Calculations on Si substituting for Sb in Ca3NSb (P63/mmc) (1 in 6) with MACE-MPA-0 (machine-learned potential) yield an energy of substitution of 2.45 eV.
Calculations on a neutral Rh vacancy in Rh6BSn4 (P63/mmc) (44-atom cell) with GGA-PBEsol yield a density of states within about 0.4 eV of the Fermi energy of 0.309 states/eV per atom.
Calculations on a Sb dopant on a Ca site (Sb_{Ca}) in Ca₄Al₆O₁₃ (tetracalcium trialuminate) (I4̄3m, No. 217) (1 out of 8) with GGA-PBEsol yield an energy of substitution of 6.17 eV.
With r2SCAN+SOC, we obtain for MgLa₂Cu₃Zn₄ (P4̄m2, No. 115) a density of states within about 0.4 eV of the Fermi energy of 0.686 states/eV per atom.
Calculations on Zr₄Al(110) surface (I4/m, No. 87) (19.8 Å thick film) with HSE (remark: doubtful: it includes the strain energy of another functional's geometry) yield a specific surface energy of 2.11 J/m^2.
Calculations on a neutral In-site vacancy (V_{In}) in ZrAuIn (P6₃/mmc, No. 194) (36-atom supercell, elemental reference states) with PET-MAD-S 1.6 (machine-learned potential) yield a formation enthalpy of 0.85 eV.
Calculations on Ta₄Cr₃WN₄ (I4mm, No. 107) with MACE-MPA-0 (machine-learned potential) yield an E_form of -0.78 eV atom⁻¹.
With BEEF-vdW, we obtain for a neutral H interstitial in SrRhO6At (P312) (27-atom cell, from the pure elements) a formation enthalpy of 2.56 eV.
With HSE, we obtain for Ge substituting for Ga in SrMgZnGa2 (I-4m2) (1 in 10) an energy of substitution of -0.36 eV.
Calculations on Ti₅SiCN₃ (Imm2, No. 44) with GGA-PBEsol (remark: doubtful: the cell and its end members may not have kept one structure) yield an energy relative to the composition-weighted average of Ti₅C₂N₃ and Ti₅Si₂N₃ in their Immm forms of 184.4 meV atom⁻¹.
Calculations on Ba3ZrFe2O9 (P-3m1) with r²SCAN yield a maximum local spin moment of 3.404 μB.
Calculations on a Zn dopant on an Al site (Zn_{Al}) (site 2 of 3) in In₂Al₃P₅ (Cm, No. 8) (1 out of 9) with GGA-PBEsol yield an energy of substitution of 1.40 eV.
With r2SCAN+SOC, we obtain for Ba₃MgAg₂(110) surface (P4/mmm, No. 123) (11.4 Å thick film) a workfunction of 2.33 eV.
Calculations on a Zr dopant on a Ta site (Zr_{Ta}) in TiTaCo₂Al₄ (P4mm, No. 99) (1 out of 4) with GGA-PBEsol yield an energy of substitution of -0.37 eV.
Calculations on a slab model of the (112̄0) surface of CaLa₂Ir (thickness ≈ 8 Å, indices referred to the ordered cell, Sr substituted for the outermost Ca) with r²SCAN yield a workfunction of 2.76 eV.
Calculations on Si substituting for C in Y4CTe2 (P-1) (1 in 5) with r²SCAN yield a density of states within about 0.4 eV of the Fermi energy of 0.585 states/eV per atom.
Calculations on a neutral Hf-site vacancy (V_{Hf}) (site 4 of 5) in Hf₅ZrN₄O₆ (Cm, No. 8) (calculated in a cell of 32 atoms) with AM05 yield a total spin magnetic moment of the cell of 4 μB and a maximum local spin moment of 1.197 μB.
Calculations on a neutral Te antisite on the Cd site (Te_{Cd}) (site 2 of 2) in BeCd₂Zn₅Te₈ (R3m, No. 160) (calculated in a cell of 48 atoms) with M11 yield a computed widest band gap in the vicinity of the Fermi level of 4.899 eV, a computed gap between the highest occupied and lowest unoccupied levels of 4.899 eV, a total spin magnetic moment of the cell of 2 μB and a maximum local spin moment of 0.775 μB.
With HSE, we obtain for CeNi₂Al₃ (P6/mmm, No. 191) a density of states within about 0.4 eV of the Fermi energy of 0.536 states/eV per atom.
Calculations on Pd₂CoNiSb₈ (P1̄, No. 2) with GGA-PBEsol yield a computed electronic band gap of 0.00 eV.
With GGA-PBEsol, we obtain for Hf₃TiZr₈N₄ (C2/m, No. 12) an average volume per atom of 17.3 Å^3/atom.
With AM05, we obtain for MnAu₈Cu₂(110) surface (C2/m, No. 12) (7.7 Å thick film) a magnetization M of 0.39 μB per atom.
With r²SCAN, we obtain for a neutral Cs-site vacancy (V_{Cs}) (8-fold site) in Cs₂PSe₅ (P1̄, No. 2) (calculated in a cell of 32 atoms) an average outward displacement of the defect's nearest neighbors of 0.077 Å and a largest displacement of a host atom of 0.383 Å.
With GGA-PBEsol, we obtain for YCuOSe(100) surface (P4/nmm, No. 129) (3.8 Å thick film) an ionization energy of 4.09 eV.
As measured, MgMoO4 (C2/m) has an optical gap of 4.97 eV (the energy at which the edge's Urbach tails converge, from 100 to 500 K, by optical absorption, on a single crystal). With HSE, we obtain for the (110) surface of wolframite-type MgMoO4 (P2/c) (3.6 Å film) a computed electronic band gap of 5.27 eV.
Calculations on BaCaMn2O5 (P4/mmm) with GGA-PBEsol (remark: not the ground state) yield a computed electronic band gap of 0.00 eV.
With HSE, we obtain for BaIrPdIn₂(100) surface (P4/nmm, No. 129) (4.7 Å thick film) (remark: doubtful) a density of states within about 0.2 eV of the Fermi energy of 0.378 states/eV per atom.
Calculations on a Si dopant on a Se site (Si_{Se}) (site 2 of 4) in 4Hc-tantalum diselenide (12.5% Si substitution) with DFT-LDA yield a density of states within about 0.4 eV of the Fermi energy of 0.580 states/eV per atom.
Calculations on the (001) surface of LaNi4In6 (I-42m) (4.7 Å film) with GGA-PBEsol yield a workfunction of 4.20 eV.
With HSE, we obtain for the (100) surface of In8Al (I4/mmm) (10.1 Å film) (remark: doubtful) a density of states within about 0.2 eV of the Fermi energy of 0.404 states/eV per atom.
With MACE-MPA-0 (machine-learned potential), we obtain for BeCdSn₂As₄ (I4̄2m, No. 121) a G_VRH of 22.03 GPa, a polycrystalline Young's modulus (Hill) of 58.66 GPa, a single-crystal elastic constant C11 of 80.19 GPa, a single-crystal elastic constant C12 of 48.99 GPa, a single-crystal elastic constant C13 of 48.23 GPa and a single-crystal elastic constant C33 of 71.41 GPa.
Calculations on a Bi dopant on a Ge site (Bi_{Ge}) in a sheet of TaGeTe₄ (1 out of 6) with HSE (remark: doubtful: the cells may differ in a second way, such as a distortion that only some of them made, so their differences needn't come from the stated change) yield an energy of substitution of 0.32 eV.